ordered CuGa<sub>0.125</sub>Al<sub>0.875</sub>O<sub>2</sub> in R-3m, #166 by B3LYP -> E<sub>f</sub> -2.27 eV atom⁻¹
Nb<sub>3</sub>Mo<sub>5</sub> in P4/mmm, #123 by DFT-r2SCAN -> E<sub>f</sub> -0.12 eV atom⁻¹
FeHg7As8P8 in P1 by r²SCAN+rVV10 -> E<sub>f</sub> 0.13 eV atom⁻¹
nickel(II) selenide in R-3m, #166 by r²SCAN+rVV10 -> E<sub>f</sub> -0.22 eV atom⁻¹ [experiment: NiSe (phase not stated): formation enthalpy -14.1 kcal/mol (298 K)]
TlFeSe<sub>2</sub> in C2/m, #12 by DFT-r2SCAN -> E<sub>f</sub> -0.49 eV atom⁻¹
TlInS2-III in P63/mmc by DFT-r2SCAN -> E<sub>f</sub> -0.70 eV atom⁻¹
Ca<sub>2</sub>LaTaO<sub>6</sub> in P2<sub>1</sub>, #4 by DFT-r2SCAN -> E<sub>f</sub> -3.46 eV atom⁻¹
LuRhO<sub>3</sub> in Pnma, #62 by DFT-r2SCAN -> E<sub>f</sub> -2.41 eV atom⁻¹ [experiment: formation enthalpy -1180 kJ/mol (at 298 K, by a solid-electrolyte electrochemical cell)]
Mg<sub>3</sub>CrV<sub>16</sub>O<sub>36</sub> in P1, #1 by r²SCAN+U -> E<sub>f</sub> -2.47 eV atom⁻¹
pyrochlore lutetium pyrogermanate in Fd-3m, #227 by r²SCAN+rVV10 -> E<sub>f</sub> -2.92 eV atom⁻¹
ordered Cd<sub>0.8</sub>Zn<sub>0.2</sub>Se in I-4, #82 by DFT-r2SCAN -> E<sub>f</sub> -0.78 eV atom⁻¹
Mn<sub>3</sub>Pt<sub>12</sub>In in Im-3m, #229 by DFT-r2SCAN -> E<sub>f</sub> -0.49 eV atom⁻¹
Nb<sub>40</sub>BC<sub>28</sub> in C2, #5, spin polarization neglected by DFT-r2SCAN -> E<sub>f</sub> -0.63 eV atom⁻¹
CsNi2Se2 in I4/mmm by r²SCAN+rVV10 -> E<sub>f</sub> -0.65 eV atom⁻¹
Ho<sub>8</sub>Cr<sub>7</sub>O<sub>28</sub>(NO<sub>4</sub>) in I222, #23 by r²SCAN+U -> E<sub>f</sub> -2.67 eV atom⁻¹
Mo2P3 in C2/m by DFT-r2SCAN -> E<sub>f</sub> -0.54 eV atom⁻¹
Ca<sub>3</sub>Cu<sub>2</sub>Al<sub>7</sub> in R-3m, #166 by DFT-r2SCAN -> E<sub>f</sub> -0.36 eV atom⁻¹
Sc4Al3C6 in P63/mmc by DFT-r2SCAN -> E<sub>f</sub> -0.38 eV atom⁻¹
P4O7 in P21/c by r²SCAN+rVV10 -> E<sub>f</sub> -1.81 eV atom⁻¹
LiTlCdSe3 in Cm by r²SCAN+rVV10 -> E<sub>f</sub> -0.71 eV atom⁻¹
KLuGe2O6 in C2/c by r²SCAN+rVV10 -> E<sub>f</sub> -2.49 eV atom⁻¹
Ba<sub>4</sub>Mg(CN<sub>2</sub>)<sub>4</sub>F<sub>2</sub> in I-4, #82 by DFT-HSE06 -> E<sub>f</sub> -1.20 eV atom⁻¹
Sc<sub>2</sub>GeSe<sub>4</sub> in Fd-3m, #227 by r²SCAN+rVV10 -> E<sub>f</sub> -1.39 eV atom⁻¹
Sc6S5 in C2/m by r²SCAN+rVV10 -> E<sub>f</sub> -1.96 eV atom⁻¹